Formula, Symmetry, System, Functional, Remark, Result, experiment
SnCd₃Sc₂O₈, Cm, -, GGA-PBEsol, -, hole mass (harmonic mean over directions) 3.686 m_e, -
AlGa₂ScO₆, R3, -, GGA-PBE, -, lowest optical phonon at the zone centre (negative if imaginary) 161.1 cm⁻¹; mean electronic relative permittivity 4.310; long-wavelength refractive index (mean over directions) 2.076; birefringence (extraordinary less ordinary index) -0.036, -
cubic strontium zirconate, -, -, GGA-PBE, -, bulk modulus 153 GPa, "SrZrO3 (Pnma): bulk modulus 157 GPa (powder, quoted from McKnight et al. and Knight and Bull)"
InSc₅N₆, C2/m, -, GGA-PBE, doubtful: it includes the strain energy of another functional's geometry, formation energy -1.53 eV/atom, -
InBGaAl₂N₅, R3m, -, GGA-PBEsol, -, hole mass (harmonic mean over directions) 0.648 m_e, -
LaCsCl₄, R-3m, P = 6 GPa, HSE, -, calculated band gap 5.97 eV, -
barium iodide (BaI₂), Pnma, -, GGA-PBEsol, -, volume 40.3 Å³/atom, volume 42.18 Å³/atom (diffraction)
rock-salt gadolinium nitride, -, P = 12 GPa, r²SCAN, -, volume 14.4 Å³/atom, GdN (Fm-3m) at ambient pressure: volume 15.62 Å³/atom (diffraction)
Ti₂ZrHfN₄, Cm, "[010] axis strained by +3%, remaining dimensions unchanged", GGA-PBE, -, density of states within about 0.2 eV of the Fermi level 0.413 states/eV per atom, -
Pb₃V₁₀Si₃, P-62m, -, GGA-PBEsol, -, formation energy 0.05 eV/atom, -
sodium niobate (NaNbO₃), Amm2, -3% [010] uniaxial strain, GGA-PBE, -, volume 12.6 Å³/atom, unstrained NaNbO3 (Pbcm): volume 11.89 Å³/atom (diffraction)
AlGaAsSb, Pmm2, -, GGA-PBEsol, -, bulk modulus 60 GPa, -